Calculated properties

Compound & Space group & Case & Method & Remark & Result & experiment \\
\hline
monoclinic Pd$_5$Sn & C2/m & +3% biaxial strain in the (010) plane & DFT (r2SCAN) & - & lattice parameter a 8.948 Å; cell length b 3.864 Å; lattice parameter c 5.740 Å; volumetric mass density 11.37 g/cm³; average nearest-neighbor distance 2.767 Å; minimum distance from Pd to its nearest neighbors 2.751 Å & - \\
rhombohedral Al$_4$AsBiSb$_2$ & R3m & - & mBEEF & - & formation energy from the elements -0.27 eV per atom & - \\
tetragonal NaORb$_5$STe & P4mm & - & DFT (PBEsol) & - & mean atomic volume 41.0 Å³/atom & - \\
tetragonal GaPt$_2$SbZr$_2$ & I$\bar{4}$2d & at 4 GPa & DFT (r2SCAN) & - & lowest ω$_{opt}$(Γ) (< 0 if imaginary) 101.5 1/cm & - \\
As2STeSe & P2/m & - & r2SCAN+rVV10 & - & mean atomic volume 23.9 Å³/atom & - \\
B2 NiAl & Pm-3m & - & DFT-LDA & without LO-TO splitting & highest-frequency Γ mode without LO–TO splitting 308 1/cm & - \\
Ca10CuAg & I4/mmm & - & PET-OMAD-S (machine-learned potential) & - & bulk elastic modulus 22 GPa & - \\
GaSbSSe2 & P3m1 & - & optPBE-vdW & - & formation energy from the elements -0.39 eV per atom & - \\
monoclinic ordered AuGaS$_{1.5}$Se$_{0.5}$ & C2 & - & DFT (r2SCAN) & - & CBM effective mass 0.41 mₑ & - \\
rhombohedral Bi2Se3 & R-3m & +1.2% uniaxial strain along [11-20] & DFT (r2SCAN) & - & theoretical E$_g$ (direct) 0.572 eV & unstrained Bi2Se3 (tetradymite type, R-3m): band gap 0.28 eV \\
L10 MnPt & - & - & WC & - & density of states within about 0.4 eV of the Fermi energy 0.555 states/eV per atom; largest local magnetic moment (spin contribution) 3.683 Bohr magnetons & ordered moment 4.3 μB (for Mn, neutron diffraction) \\
tetragonal Al$_2$AsCuTe$_2$ & I$\bar{4}$m2 & - & DFT-LDA & - & formation energy from the elements -0.31 eV per atom & - \\
rhombohedral ordered InSe$_{0.75}$S$_{0.25}$ & R3m & +1% uniaxial strain along [11-20] & DFT-LDA & - & theoretical E$_g$ (direct) 0.279 eV & - \\
Mo3Ni2 & C2/m & - & DFT (r2SCAN) & without LO-TO splitting & highest-frequency Γ mode without LO–TO splitting 274 1/cm & - \\
tetragonal BaCdSe$_4$Ti & P4/nbm & - & SevenNet-0 (machine-learned potential) & - & formation energy from the elements -1.28 eV per atom & - \\
Nb2RuCu & P4/mmm & - & DFT (PBEsol) & - & elastic stiffness constant C$_{13}$ 187.8 GPa; elastic stiffness constant C$_{33}$ 310.0 GPa; elastic stiffness constant C$_{44}$ 113.7 GPa; Poisson's ratio from the Hill-averaged bulk and shear moduli 0.351; polycrystalline longitudinal sound velocity 5.665 km s⁻¹; transverse sound velocity v$_t$ of the polycrystalline aggregate 2.711 km s⁻¹ & - \\
Sr2Ag & Pnnm & at 2 GPa & OFR2 & - & density of states within about 0.2 eV of the Fermi energy 0.727 states/eV per atom & - \\
orthorhombic Ba$_2$MgO$_3$ & Immm & - & DFT-LDA & - & mean atomic volume 16.4 Å³/atom & - \\
trigonal C$_4$Nb$_3$Si$_2$Ti$_3$ & P3m1 & - & PET-OMAD-S (machine-learned potential) & - & bulk elastic modulus 194 GPa & - \\
monoclinic AsGa$_3$InN$_3$ & Cm & - & hybrid DFT (HSE06) & - & mean atomic volume 14.9 Å³/atom & - \\
orthorhombic In$_3$PSb$_2$ & Imm2 & - & PET-OMat-S (machine-learned potential) & without LO-TO splitting & highest-frequency Γ mode without LO–TO splitting 285 1/cm & - \\
Y2Pt2In & Immm & - & vdW-DF2 & doubtful: it relaxed to a cell whose proportions differ from the given one's by over 8% & density of states within about 0.2 eV of the Fermi energy 0.688 states/eV per atom & - \\
rhombohedral BaO$_3$Ti & R3m & +3% biaxial strain in the (10-10) plane & PET-OMat-S (machine-learned potential) & - & mean atomic volume 14.1 Å³/atom & unstrained BaO3Ti (R3m): volume 12.83 Å³/atom (diffraction) \\
cubic Cr$_3$Ir & Pm$\bar{3}$n & - & r2SCAN-L & - & formation energy from the elements 0.02 eV per atom & - \\
monoclinic AlCdTi$_6$Zn$_4$ & C2/m & - & optPBE-vdW & doubtful & net spin moment 0.16 Bohr magnetons per atom & - \\
hexagonal AlC$_2$MgW$_4$ & P$\bar{6}$m2 & - & r2SCAN+SOC & - & mean atomic volume 13.6 Å³/atom & - \\
orthorhombic CaLaNi$_2$Si$_4$ & Amm2 & - & DFT (r2SCAN) & - & lowest ω$_{opt}$(Γ) (< 0 if imaginary) 113.5 1/cm & - \\
monoclinic Al$_2$GaN$_2$Sb & P2$_1$ & - & N12 & - & theoretical E$_g$ (direct) 0.861 eV & - \\
Ga2S3 & Imm2 & +1% biaxial strain in the (001) plane & GW (G0W0 from r2SCAN) & - & theoretical band gap 3.05 eV & unstrained Ga2S3 (monoclinic, Cc): band gap 3.05 eV (single crystal, 300 K, thermoreflectance) \\
orthorhombic LaPdRhY & Amm2 & on the lattice of LaYRhNi & DFT (r2SCAN) & - & average nearest-neighbor distance 2.796 Å; average distance from the Pd site to its 9 nearest neighbors 2.953 Å & - \\
rhombohedral Au$_2$CuInSb$_2$ & R3m & - & hybrid DFT (HSE06) & - & density of states within about 0.2 eV of the Fermi energy 0.348 states/eV per atom & - \\
orthorhombic ordered In$_{0.5}$Ga$_{0.5}$P$_{0.5}$As$_{0.5}$ & P222$_1$ & - & DFT (PBEsol) & without LO-TO splitting & highest-frequency Γ mode without LO–TO splitting 321 1/cm & - \\